Calculated properties

Task: estimate the LDA result for WCo₂Al in Fm3̄m, no. 225 (spins alternating (111) planes) (remark: doubtful: it includes the strain energy of another functional's geometry).
Answer: relative energy (reference: run with ferromagnetic initial moments) 18.43 meV per Co atom

Q: What does PBE0 give for anatase TiO₂ in I4₁/amd, no. 141 (-1% biaxial strain in the (001) plane)?
A: The computed band-gap energy is 4.48 eV.
As measured, unstrained TiO2 (anatase, I41/amd) has a band gap of 3.2 eV (bulk).

Task: estimate the r2SCAN result for Al in Fm-3m.
Answer: DOS at EF 0.394 states/eV per atom and average Fermi velocity 14.82 10⁵ m/s

Q: What does PET-OMat-S (machine-learned potential) give for WCrN in P4/nmm, no. 129?
A: The VRH shear modulus G is 129.9 GPa, the aggregate Young's modulus Y (VRH) is 341.8 GPa, the elastic constant C11 is 474.2 GPa, the elastic constant C12 is 365.4 GPa, the elastic constant C13 is 158.0 GPa and the elastic constant C33 is 498.6 GPa.

Q: What does PBEsol give for rutile MgF₂?
A: The relative permittivity εr (electronic contribution, averaged over directions) is 2.031, the directionally averaged long-wavelength refractive index is 1.425 and the ne − no is 0.014.
When MgF2 (P42/mnm) is measured, the electronic permittivity is 1.9 (rutile), the refractive index is 1.38 (at 500 nm) and the size of the birefringence is 0.012 (single crystal, green light, optically positive).

Q: What does PET-OMat-S+D3(BJ) (machine-learned potential) give for ordered Mg₀.₅Zn₀.₅Se in P3m1, no. 156?
A: The ΔEf is -0.92 eV/atom.

Task: estimate the WC result for ordered Hf₀.₅Ti₀.₅Si₀.₅Ge₀.₅ in Pmma, no. 51.
Answer: volume 16.5 Å³/atom

Task: estimate the PW91+SOC result for a nanosheet of WSTe (remark: doubtful).
Answer: ionization potential (IP) 4.30 eV

Task: estimate the r2SCAN result for ordered Sn₀.₅Ge₀.₅O₂ in I4₁md, no. 109 (+3% biaxial strain in the (001) plane, other dimensions held).
Answer: directionally averaged hole effective mass (harmonic mean) 1.515 mₑ

Task: estimate the SevenNet-l3i5 (machine-learned potential) result for Pb₂ZrSnO₆ in I4mm, no. 107.
Answer: lowest optical-branch frequency at the BZ center (negative for an imaginary mode) -86.62 cm-1

Task: estimate the r2SCAN result for ordered In₀.₅Ga₀.₂₅Al₀.₂₅As in P4̄m2, no. 115.
Answer: volume 25.5 Å³/atom

Task: estimate the PBE0 result for Ge₂BiSbTe₅ in R3m, no. 160 (remark: doubtful: the step to a band edge, which was taken from another method's bands, may not hold here).
Answer: computed lowest direct bandgap 0.858 eV

Q: What does r2SCAN give for InCuO in P4322?
A: The ΔEf is -0.53 eV/atom.

Q: What does PBEsol give for ordered In₀.₅Al₀.₅Bi in P3m1, no. 156 (remark: doubtful)?
A: The average DOS within approximately ±0.2 eV of the Fermi level is 0.039 states/eV per atom.

Task: estimate the PBEsol result for CdSn2ZnO4 in Pmm2.
Answer: volume 14.9 Å³/atom

Q: What does MACE-MPA-0 (machine-learned potential) give for Ba₂TiSnO₆ in Fm3̄m, no. 225?
A: The ΔEf is -2.78 eV/atom.

Task: estimate the PBE result for vacancy-ordered double perovskite Rb2TeCl6 in Fm-3m (-3.6% biaxial strain in the (001) plane).
Answer: static dielectric constant 9.8

Q: What does rVV10 give for VCl₃ in R3̄, no. 148 (remark: not the ground state)?
A: The unit cell dimension a is 6.014 Å, the c lattice constant is 17.16 Å, the mass per unit volume is 2.916 g/cm^3, the nearest-neighbor distance averaged over all atoms is 2.393 Å, the distance from chlorine to the closest atom in its first coordination shell is 2.393 Å and the maximum distance from Cl to its first-shell neighbors is 2.396 Å.
As measured, it has a = 6.01 Å (FeCl3 type, X-ray powder diffraction) and a density of 2.87 g/cm³ (X-ray density).

Q: What does PBEsol give for ordered CdSe₀.₅Te₀.₅ in P4̄m2, no. 115 (-1.6% biaxial strain in the (001) plane)?
A: The lowest optical-branch frequency at the BZ center (negative for an imaginary mode) is 32.13 cm-1.

Q: What does LDA give for MnSe in P4/nmm, no. 129?
A: The average DOS within approximately ±0.2 eV of the Fermi level is 0.712 states/eV per atom, the average Fermi velocity is 2.432 10⁵ m/s, the spin polarisation of the electronic states near the Fermi level is 8.47 % and the maximum spin magnetic moment on a single atom is 1.235 Bohr magnetons.

Task: estimate the PET-OMAD-S (machine-learned potential) result for cubic HfO2 in Fm-3m.
Answer: ΔE relative to P21/c 68.71 meV/atom

Q: What does PBE give for Ga₂BAs₃ in P3m1, no. 156 (at 1 GPa)?
A: The computed band-gap energy is 0.00 eV.

Task: estimate the PBEsol result for ordered AlP₀.₅Sb₀.₃₇₅As₀.₁₂₅ in R3m, no. 160 (-1.5% biaxial strain in the (0001) plane).
Answer: volume 23.3 Å³/atom

Q: What does PBE+D3(BJ) give for TiSnSe4 in P2/m?
A: The mass per unit volume is 5.710 g/cm^3, the nearest-neighbor distance averaged over all atoms is 2.595 Å, the unit cell dimension a is 5.850 Å, the lattice parameter b is 3.637 Å, the c lattice constant is 6.595 Å and the conventional unit cell angle β is 90.20 °.

Task: estimate the r2SCAN+rVV10 result for O1-NiO₂ in P3̄m1, no. 164 (+1.5% biaxial strain in the (0001) plane).
Answer: volume 9.8 Å³/atom

Task: estimate the HSEsol result for 2H-SnS₂.
Answer: computed band-gap energy 1.81 eV
Measurements on it find a band gap of 2.34 eV (indirect absorption edge at 5-300 K).

Task: estimate the MACE-MPA-0 (machine-learned potential) result for Sr₂HfRuO₆ in P4/mmm, no. 123 (remark: not the ground state).
Answer: volume 13.5 Å³/atom

Task: estimate the HSE06+D3(BJ) result for ordered RbNaSe₁.₅S₁.₅ in Cm, no. 8.
Answer: computed band-gap energy 1.17 eV

Q: What does PBE give for LiAg3Pd2H4 in Amm2?
A: The volume is 11.4 Å³/atom.

Q: What does PET-OMat-S (machine-learned potential) give for ordered In₀.₇₅Sc₀.₂₅N in Pm, no. 6?
A: The VRH shear modulus G is 52.32 GPa, the aggregate Young's modulus Y (VRH) is 137.5 GPa, the isotropic Poisson ratio (VRH) is 0.314, the polycrystalline longitudinal elastic wave velocity vl is 5.725 km/s, the isotropic aggregate VS is 2.982 km/s and the Debye temperature from elastic wave velocities is 396.6 K.

Q: What does r2SCAN give for MnFe₃ in P6̄m2, no. 187?
A: The average DOS within approximately ±0.2 eV of the Fermi level is 1.160 states/eV per atom and the average Fermi velocity is 3.231 10⁵ m/s.

Q: What does HSE03 give for a sheet of InSbSeTe2 (remark: doubtful)?
A: The ionization potential (IP) is 5.05 eV.